Compound & Symmetry & System & Functional & Remark & Result & experiment \\
\hline
TiTaCoAl3 & Amm2 & - & r2SCAN meta-GGA & - & theoretical bandgap 0.0 eV & - \\
ScAu2CrO4 & P-3m1 & - & DFT (PBE) & - & maximum local spin moment 2.886 μ_B & - \\
δ′-NbN & P63/mmc & +1.6% uniaxial strain along [1-100], other dimensions held & DFT (PBEsol) & - & theoretical bandgap 0.0 eV & unstrained NbN (phase not stated): band gap = 0 eV (a metal, no gap) \\
MnFeAu2 & Pmmm & - & PET-OMat-S (machine-learned potential) & doubtful: it relaxed to a cell whose proportions differ from the given one's by over 8% & B0 123 GPa & - \\
Si2GeO6 & C222 & -1% uniaxial strain along [100] & PBE0@PBE & - & theoretical smallest direct gap 7.367 eV & - \\
GaP & R-3m & - & DFT (PBEsol) & - & volume per atom 20 Å3/atom & GaP (F-43m): volume = 20.24 Å³/atom (diffraction) \\
cubic perovskite SrCoO3 & - & -0.8% biaxial strain in the (001) plane & DFT (PBE) & - & volume per atom 11 Å3/atom & unstrained SrCoO3 (Pm-3m): volume = 11.23 Å³/atom (diffraction) \\
SiGe & R-3m & - & PET-MAD-S 1.6 (machine-learned potential) & - & volume per atom 21 Å3/atom & - \\